Calculated properties

[DFT-PBE] SrGa2O4 in P21/c: electronic permittivity = 3.41
[DFT (LDA)] Cs2CO3 in P21/c: lattice constant a = 6.002 Å, lattice constant b = 10.159 Å, lattice constant c = 7.615 Å, cell angle β = 98.12 degrees
[B3LYP] N6H24Sb4S3O12F12 in P3, No. 143 (remark: it relaxed far from the starting structure): lattice constant a = 17.709 Å, lattice constant c = 7.662 Å [experimental value: a = 17.104, c = 7.543 Å (trigonal, single crystal, 298 K, X-ray diffraction)]
[r2SCANh] FeB-type manganese monoboride: volume = 8 Å³/atom [experimental value: volume = 8.59 Å³/atom (300 K, diffraction)]
[vdW-DF-cx] B2 nitinol: elastic constant C33 = 190 GPa, elastic constant C44 = 50.1 GPa, elastic constant C66 = 50.1 GPa [experimental value: C44 = 40 GPa (B2)]
[optB88-vdW] Mn2CaO4 in Pbcm, No. 57 (remark: in its own antiferromagnetic order): magnetic moment = 0.0 μB/atom
[DFT-PBE] HgBa2S5 in Pnma, No. 62: theoretical band gap = 1.6 eV
[r2SCAN+D3] rhombohedral praseodymium aluminate: lattice constant a = 5.336 Å, lattice constant c = 12.957 Å [experimental value: a = 5.334, c = 12.984 Å (neutron powder diffraction)]
[DFT-PBEsol] rock-salt zirconium nitride in Fm-3m, No. 225: formation energy = -1.9 eV/atom [experimental value: formation enthalpy = -87 kcal/mol, or -1.89 eV/atom (298 K)]
[BEEF-vdW] PtPr in Pnma, No. 62: volume = 25 Å³/atom
[LAK] Nd4InSbS9 in P43212: formation energy = -1.8 eV/atom
[rev-vdW-DF2] zinc-blende boron phosphide: lattice constant a = 4.542 Å [experimental value: a = 4.54 Å (zincblende, 298 K)]